At the PBE0 level, YSc4AlInN7 (Cm) shows a theoretical band-gap energy of 2.42 eV.
At the HSE06 level, ordered YScHf₀.₅Zr₀.₅O₅ (Cm, No. 8) shows a theoretical band-gap energy of 6.19 eV.
According to vdW-DF, L12 Fe₃Ni(111) surface (Pm-3m, No. 221) (slab thickness = 8.0 Å) has a theoretical band-gap energy of 0.00 eV.
According to WC, ordered CdS₀.₂₅Se₀.₂₅Te₀.₅ (Pmm2, No. 25) has a theoretical band-gap energy of 0.38 eV.
At the r2SCANh level, ordered Ba₀.₅Ca₀.₅TiO₃ (P4mm, No. 99) shows a theoretical band-gap energy of 3.02 eV.
According to WC, Sr₂Ca₂InBi (Pmm2, No. 25) has a theoretical band-gap energy of 0.00 eV.
At the PBE0@PBE level, ordered CdSe₀.₂₅S₀.₇₅ (P-43m, No. 215) shows a theoretical band-gap energy of 2.54 eV.
According to HSE06@PBE, AlBN₂(11-20) surface (R3m, No. 160) (slab thickness = 4.3 Å) has a theoretical band-gap energy of 2.42 eV.
As measured, bulk ScN (Fm-3m) has a band gap of 0.9 eV. At the r2SCAN level, the (110) surface of rock-salt ScN (Fm-3m) (8.0 Å film) (remark: doubtful: the gap is so narrow that the bands may be crossed or inverted) shows a theoretical band-gap energy of 0.12 eV.
As measured, GeS (Pnma) has a band gap of 1.6 eV (nanostructure, 60 layers, absorption edge). According to LDA+SOC, a sheet of orthorhombic GeS (Pnma) (3 layers) has a theoretical band-gap energy of 1.27 eV.
According to HSE06, CuPt-ordered Ga₀.₅Al₀.₅As(11-20) surface (slab thickness = 6.1 Å) has a theoretical band-gap energy of 0.92 eV.
As measured, bulk SiC (4H, P63mc) has a band gap of 3.23 eV (indirect). At the LDA level, silicon carbide(100) surface (C2/m, No. 12) (slab thickness = 14.9 Å) shows a theoretical band-gap energy of 0.54 eV.
Experiment gives GeSe (Pnma) a band gap of 1.26 eV (nanostructure, 4 layers, diffuse reflectance). According to HSE06@PBE, an isolated sheet of alpha-germanium selenide (Pnma, No. 62) (2-layer) has a theoretical band-gap energy of 1.45 eV.
According to WC, the (0001) surface of HfC (P63/mmc) (9.3 Å film) has a theoretical band-gap energy of 0.42 eV.
According to PBE+D3, a sheet of CaHBr (P4/nmm) (3 layers) has a theoretical band-gap energy of 4.03 eV.
At the PBE+D3(BJ) level, Al₂NP(11-20) surface (R3m, No. 160) (slab thickness = 6.9 Å) shows a theoretical band-gap energy of 1.37 eV.
At the r2SCAN level, Pt₃NiAl₆ (P3m1, No. 156) shows a theoretical band-gap energy of 0.00 eV.
At the HSE06 level, Al₆As₅P(10-10) surface (P31m, No. 157) (slab thickness = 12.0 Å) shows a theoretical band-gap energy of 2.27 eV.
When InTe (P63/mmc) is measured, the band gap is 1.8 eV (film, 2 layers, scanning tunnelling spectroscopy). At the r2SCAN+D3(BJ) level, an isolated sheet of indium monotelluride (R3m, No. 160) (2-layer) shows a theoretical band-gap energy of 1.28 eV.
When Ga2O3 (C2/m) is measured, the band gap is 4.9 eV (direct). According to PBE, monoclinic gallium oxide has a theoretical band-gap energy of 2.20 eV.
At the HSE06@PBE level, scheelite-type zirconium germanate shows a theoretical band-gap energy of 5.96 eV.
According to HSE06@PBE, Cd₂HgTe₃(100) surface (I-4m2, No. 119) (slab thickness = 9.4 Å) has a theoretical band-gap energy of 1.64 eV.
According to RPBE, Si4GeSn3 (Pm) has a theoretical band-gap energy of 0.00 eV.
At the HSE03 level, the (11-20) surface of In2CS (P3m1) (3.8 Å film) shows a theoretical band-gap energy of 1.63 eV.